Computed values

PBE gives ordered Ta0.5Nb0.5C [R-3m] a volume of 11 Å3/atom.
PBE predicts that Zr5CN4 [R-3m] has a volume of 12 Å3/atom.
r2SCAN gives SiO2 [C2/c] a volume of 14 Å3/atom. Experiment gives SiO2 (P3121) a volume of 12.58 Å³/atom (diffraction).
SevenNet-l3i5 (machine-learned potential) predicts that AuSn2In2 [C222] has a volume of 26 Å3/atom.
PBE predicts that Sc3Ga2AlN6 [P3m1] (+3% biaxial strain in the (0001) plane) has a volume of 13 Å3/atom.
PBEsol gives ordered W0.25Mo0.75N [P2/m] (+2.4% biaxial strain in the (010) plane) a volume of 10 Å3/atom.
MACE-MPA-0+D3(BJ) (machine-learned potential) predicts that ZrCl4 [P2/c] has a volume of 28 Å3/atom. In experiments on ZrCl4 (P2/c), the volume is 27.82 Å³/atom (diffraction).
PBE predicts that Nb3VCN3 [Pmm2] has a volume of 10 Å3/atom.